1. InGaAlP$_3$ (P3m1, trigonal): DFT-LDA formation energy per atom -0.39 eV atom⁻¹
2. K$_4$BeSb$_2$ (R$\bar{3}$m, rhombohedral): DFT-LDA (remark: doubtful: it includes the strain energy of another functional's geometry) formation energy per atom -0.36 eV atom⁻¹
3. TiNbAlC (P$\bar{6}$m2, hexagonal): DFT (PBEsol) formation energy per atom -0.71 eV atom⁻¹
4. Sr$_3$Al$_2$Si$_2$ (Immm, orthorhombic): MACE-MPA-0 (machine-learned potential) formation energy per atom -0.41 eV atom⁻¹
5. Cr3Si-type Ti$_3$Hg: DFT (PBE) formation energy per atom -0.11 eV atom⁻¹
6. CaCN$_2$ (R$\bar{3}$m, rhombohedral): SevenNet-l3i5 (machine-learned potential) formation energy per atom -0.96 eV atom⁻¹; vs expt.: formation enthalpy = -0.9084 eV/atom (F5_1, 298 K)
7. AlB2-type ScB$_2$ (P6/mmm, hexagonal): SevenNet-0 (machine-learned potential) formation energy per atom -0.88 eV atom⁻¹; vs expt.: formation enthalpy = -307 kJ/mol (AlB2 type, solution calorimetry)
8. HfNb$_2$CN$_2$ (P$\bar{3}$m1, trigonal): r2SCAN meta-GGA formation energy per atom -1.27 eV atom⁻¹
9. Nb$_3$Ag (Pm$\bar{3}$m, cubic): r2SCAN meta-GGA formation energy per atom 0.27 eV atom⁻¹
10. KYTe$_2$ (R$\bar{3}$m, rhombohedral): PET-MAD-S 1.6 (machine-learned potential) formation energy per atom -1.71 eV atom⁻¹
11. Pd$_2$In$_3$ (P$\bar{3}$m1, trigonal): DFT-LDA formation energy per atom -0.53 eV atom⁻¹; vs expt.: formation enthalpy = -276.2 kJ/mol (powder, 320 K, liquid-tin solution calorimetry)
12. Mg$_3$PbS$_4$ (Pm$\bar{3}$m, cubic): DFT (PBEsol) formation energy per atom -1.11 eV atom⁻¹